| formula | space group | system | method | volume [Å³/atom] | experiment |
|---|---|---|---|---|---|
| Sr2SeI2 | P-3m1 | - | PET-OMat-S+D3(BJ) (machine-learned potential) | 38.0 | - |
| Ge2Bi2Te5 | Cm | -0.8% biaxial strain in the (100) plane | DFT-PBEsol | 30.9 | - |
| hexagonal La$_2$NiCuGe$_2$ | No. 187 | - | TM | 21.1 | - |
| CsNpCuS3 | Cmcm | +3% uniaxial strain along [010] | DFT (LDA) | 24.3 | unstrained CsNpCuS3 (Cmcm): volume = 25.55 Å³/atom (100 K, diffraction) |